SnSiS4 (I-4)
functional: DFT (PBEsol)
birefringence (n_e − n_o): 0.078

Cd₃In₂GaP₃Se₃ (Cm), +0.8% (010) biaxial strain
functional: DFT (PBEsol)
calculated band-gap energy: 0.4 eV

Ge3Si3C2 (Pmm2)
functional: DFT (r2SCAN)
volume per atom: 16 A^3/atom

InAlSb₂ (P4̄m2), P = 1 GPa
functional: DFT-LDA
calculated band-gap energy: 0.4 eV

Cu2Bi2O2SSe (P4mm), +1.2% uniaxial strain along [001]
functional: rVV10
calculated direct band gap: 0.435 eV
experimental value: unstrained BiCuOS0.5Se0.5 (alloy, P4/nmm): band gap = 0.89 eV (infrared diffuse reflectance)

NaAg₃HfS₄ (P4̄3m)
functional: MACE-MPA-0+D3(BJ) (machine-learned potential)
softest optical mode frequency at q = 0 (negative if unstable): 26.30 cm^-1

monoclinic AlNbO₄
functional: HSE06+BSE
exciton binding energy (lowest direct state): 1.081 eV
E_X (lowest bright state): 4.431 eV
RI at 589 nm (incl. excitons): 2.084

InTaTe₄ (P2/c)
functional: DFT (PBEsol)
near-Fermi-level density of states (DOS, window half-width ≈ 0.4 eV): 0.498 states/eV per atom